Simulation summary

## RbYIn2I6 (space group No. 146)
r2SCAN results
mean atomic volume: 48.3 Å^3/atom

## TaMoW4 (space group No. 12)
PET-MAD-S 1.6 (machine-learned potential) results
mean atomic volume: 16.2 Å^3/atom

## CdSn2Se2Te (space group No. 139)
OFR2 results
mean atomic volume: 26.6 Å^3/atom

## tetragonal triuranium silicide
PBEsol results
mean atomic volume: 18.4 Å^3/atom
experimental value: volume 19.77 Å³/atom (diffraction)

## niobium pentoxide (Nb2O5) (space group No. 12)
PBEsol results
remark: doubtful: a label or description may not fit the structure that was computed
mean atomic volume: 17.5 Å^3/atom
experimental value: Nb2O5 (C2/c): volume 11.91 Å³/atom (diffraction)

## Pb3Te2Br2 (space group C2/m), -1.5% biaxial strain in the (001) plane
PBEsol results
mean atomic volume: 35.3 Å^3/atom

## NbCu3 (space group No. 225)
LAK results
mean atomic volume: 13.9 Å^3/atom

## Zr2Pt2GaBi (space group No. 122), -1% biaxial strain in the (110) plane
r2SCAN results
mean atomic volume: 21.1 Å^3/atom

## sodium chloride (NaCl) (space group No. 160), +1.5% biaxial strain in the (11-20) plane
PBEsol results
mean atomic volume: 29.5 Å^3/atom
experimental value: unstrained NaCl (Fm-3m): volume 22.42 Å³/atom (295 K, diffraction)

## K4NaLiB2P4 (space group Cm)
PBEsol results
mean atomic volume: 25.2 Å^3/atom

## HfTa (space group No. 221), -0.75% biaxial strain in the (001) plane
r2SCAN-L results
mean atomic volume: 20.1 Å^3/atom

## FeIrPt6 (space group No. 139)
r2SCAN results
mean atomic volume: 14.9 Å^3/atom

## MgAg5P (space group P4/mmm)
PBEsol results
mean atomic volume: 17.4 Å^3/atom

## Pd2Te (space group No. 194)
PBEsol results
mean atomic volume: 18.9 Å^3/atom

## C2H7ClN4O4Te (space group No. 2)
optPBE-vdW results
mean atomic volume: 11.9 Å^3/atom

## Mn6CoNi (space group No. 187)
PBEsol results
mean atomic volume: 10.2 Å^3/atom

## TaPd (space group P4/nmm), -1% uniaxial strain along [100]
PET-OMat-S (machine-learned potential) results
mean atomic volume: 16.7 Å^3/atom

## BaCuSb (space group P63/mmc)
PET-MAD-S 1.6 (machine-learned potential) results
mean atomic volume: 29.2 Å^3/atom

## In3BN2P2 (space group No. 156), at 6 GPa
r2SCAN results
mean atomic volume: 16.2 Å^3/atom

## CsHgNO3Cl2 (space group P63/mmc), -0.5% biaxial strain in the (10-10) plane
PBEsol results
mean atomic volume: 21.6 Å^3/atom

## Nb5Mo3 (space group No. 123)
r2SCAN results
mean atomic volume: 17.0 Å^3/atom

## Cu5Zn4In (space group No. 123), -0.8% uniaxial strain along [110]
MACE-MPA-0 (machine-learned potential) results
mean atomic volume: 13.8 Å^3/atom

## Ni2In-type CaH2 (space group P63/mmc), started as P63/mmc
PBEsol results
mean atomic volume: 10.7 Å^3/atom
experimental value: CaH2 (Pnma): volume 11.98 Å³/atom (diffraction)

## Ti6Tl2O (space group Fm-3m)
PBEsol results
mean atomic volume: 15.8 Å^3/atom

## BaGe7P10 (space group No. 1)
r2SCAN results
mean atomic volume: 22.1 Å^3/atom

## 2H-NbSe2 (space group P63/mmc), -1% uniaxial strain along [11-20]
LDA results
mean atomic volume: 20.9 Å^3/atom
experimental value: unstrained NbSe2 (P63/mmc): volume 21.44 Å³/atom (diffraction)

## zinc telluride (ZnTe) (space group No. 160)
LDA results
mean atomic volume: 27.0 Å^3/atom
experimental value: ZnTe (F-43m): volume 28.22 Å³/atom (diffraction)

## La5As4Bi (space group R-3m)
PBEsol results
mean atomic volume: 29.7 Å^3/atom

## YRu3Si2 (space group No. 191), -2% biaxial strain in the (10-10) plane
PBEsol results
mean atomic volume: 15.4 Å^3/atom

## ZrCr3Al2C2 (space group P3m1)
HSE06 results
mean atomic volume: 12.1 Å^3/atom

## Hg3AsI3 (space group No. 6)
PET-OMAD-S (machine-learned potential) results
mean atomic volume: 37.0 Å^3/atom

## Ti4CrMoNi2 (space group No. 123)
r2SCAN+rVV10 results
mean atomic volume: 13.9 Å^3/atom